DFT results

PET-OMAD-S (machine-learned potential) predicts that Li1 Na1 Te1 [P4/nmm] has an elastic constant C44 of 14.77 GPa, a ν_VRH of 0.245, an aggregate compressional wave velocity V_P of 3.472 km/s, a v_t (polycrystal) of 2.017 km/s and a θ_D from the mean sound velocity of 229.6 K. MACE-MPA-0 (machine-learned potential) predicts that Co7 Mo4 Ta2 [R3m] has an elastic constant C44 of 77.72 GPa, a ν_VRH of 0.322, an aggregate compressional wave velocity V_P of 5.443 km/s, a v_t (polycrystal) of 2.790 km/s and a θ_D from the mean sound velocity of 396.1 K. DFT-LDA gives face-centered cubic Rh an elastic constant C44 of 227.7 GPa, a ν_VRH of 0.261, an aggregate compressional wave velocity V_P of 6.657 km/s, a v_t (polycrystal) of 3.787 km/s and a θ_D from the mean sound velocity of 528.9 K. Measurements on Rh (Fm-3m) find a C44 of 184 GPa (fcc, 300 K), a Poisson's ratio of 0.26 (fcc, 293 K), a longitudinal speed of sound of 6190 m/s, or 6.19 km/s, a transverse speed of sound of 3.64 km/s (polycrystal) and a Debye temperature of 480 K (0 K). DFT (PBE) gives beta-Sn3N4 (remark: doubtful) an elastic constant C44 of 33.38 GPa, a ν_VRH of 0.355, an empirically predicted hardness H_V of 5.201 GPa, an aggregate compressional wave velocity V_P of 5.187 km/s, a v_t (polycrystal) of 2.458 km/s and a θ_D from the mean sound velocity of 319.3 K. In the lab, Sn3N4 (γ, spinel, Fd-3m) shows a Vickers hardness of 11 GPa. PET-MAD-S 1.6+D3(BJ) (machine-learned potential) gives In4 S2 Se1 Te1 [P3m1] an elastic constant C44 of 9.37 GPa and a ν_VRH of 0.278. PET-OMAD-S (machine-learned potential) predicts that Ge1 N2 Zn1 [R-3m] has an elastic constant C44 of 54.24 GPa, a ν_VRH of 0.291, an aggregate compressional wave velocity V_P of 6.936 km/s, a v_t (polycrystal) of 3.768 km/s and a θ_D from the mean sound velocity of 591.7 K. DFT (PBEsol) gives Heusler TiNi2Al an elastic constant C44 of 105.3 GPa, a ν_VRH of 0.324, an aggregate compressional wave velocity V_P of 6.535 km/s, a v_t (polycrystal) of 3.334 km/s and a θ_D from the mean sound velocity of 481.1 K. In experiments on it, the Debye temperature is 411 K (Heusler). EAM (force field) gives Co1 Cu9 Pt2 [P4/mmm] an elastic constant C44 of 86.40 GPa. PET-OMAD-S (machine-learned potential) predicts that Ba1 Cd2 P2 [P-3m1] has an elastic constant C44 of 30.95 GPa, a ν_VRH of 0.254, an aggregate compressional wave velocity V_P of 4.136 km/s, a v_t (polycrystal) of 2.376 km/s and a θ_D from the mean sound velocity of 269.6 K. PET-OMAD-S (machine-learned potential) gives Mg3 Se1 Te2 [P3m1] an elastic constant C44 of 9.75 GPa. SevenNet-0+D3(BJ) (machine-learned potential) gives Bi1 Sb3 Se3 Te3 [R3m] an elastic constant C44 of 12.24 GPa and a ν_VRH of 0.372. DFT (PBEsol) gives α-Mg3Bi2 [P-3m1] an elastic constant C44 of 13.82 GPa, a ν_VRH of 0.330, an aggregate compressional wave velocity V_P of 3.210 km/s, a v_t (polycrystal) of 1.619 km/s and a θ_D from the mean sound velocity of 178.9 K. Experimentally, Mg3Bi2 (P-3m1) has a longitudinal speed of sound of 3.12 km/s (polycrystal, resonant ultrasound spectroscopy), a transverse speed of sound of 1.52 km/s and a Debye temperature of 175 K (single crystal, calorimetric, T^3 term of low-temperature heat capacity). SevenNet-l3i5 (machine-learned potential) gives Al4 In1 P5 [R3m] an elastic constant C44 of 32.41 GPa, a ν_VRH of 0.280, an empirically predicted hardness H_V of 5.781 GPa, an aggregate compressional wave velocity V_P of 6.601 km/s, a v_t (polycrystal) of 3.647 km/s and a θ_D from the mean sound velocity of 433.2 K. SevenNet-0 (machine-learned potential) gives Hg1 S6 Zn5 [P3m1] an elastic constant C44 of 22.64 GPa. SevenNet-l3i5 (machine-learned potential) gives Hf1 Nb2 O9 Sr3 [P-3m1] an elastic constant C44 of 90.65 GPa. PET-OMAD-S (machine-learned potential) gives WPb2 [P6222] an elastic constant C44 of 37.00 GPa, a ν_VRH of 0.343, an aggregate compressional wave velocity V_P of 3.271 km/s, a v_t (polycrystal) of 1.600 km/s and a θ_D from the mean sound velocity of 191.7 K.